Simulation summary

PBEsol gives tetragonal Ni2CaAs2 in P4/nmm ((001)-plane biaxial strain: -4.5%, cell clamped out of plane) a calculated bandgap of 0.00 eV. In experiments on unstrained Ni2CaAs2 (I4/mmm), the band gap is 0 eV (a metal, no gap). HSE06 gives M'-LuTaO4 in P2/c (+1.5% biaxial strain in the (010) plane) a calculated bandgap of 5.63 eV. r2SCAN-L predicts that Hf6RhPb2 in P-62m (+1% uniaxial strain along [0001]) has a calculated bandgap of 0.00 eV. HSE06 gives monoclinic Sn4CdMgO6 in Pm a calculated bandgap of 0.80 eV. HSE06 gives Cs6TaNbSe8 in P-43m (on the lattice of Cs6TaNbPo8) a calculated bandgap of 2.90 eV. HSE06 gives rhombohedral Cd2Mg2S3Se in R3m a calculated bandgap of 2.28 eV. HSE06 predicts that orthorhombic ordered Cs0.5Rb0.5O in Aem2 (C2 configuration, 50% heteroatomic pairs) has a calculated bandgap of 3.35 eV. HSE12s gives trigonal MoTaSi2C4 in P3m1 (at 6 GPa) a calculated bandgap of 0.00 eV. SCAN+rVV10 predicts that rhombohedral ordered Sn0.5Ge0.25Si0.25 in R-3m (ε_biax = +2.4% in the (11-20) plane) has a calculated bandgap of 0.00 eV. CAM-B3LYP gives trigonal CrCdKBr6 in P312 a calculated bandgap of 6.22 eV. HSEsol gives trigonal Cd2KCsAs2 in P3m1 (cell parameters taken from CsKPb2As2) a calculated bandgap of 0.00 eV. N12 gives SrAu2Sn2 in P4/nmm a calculated bandgap of 0.00 eV.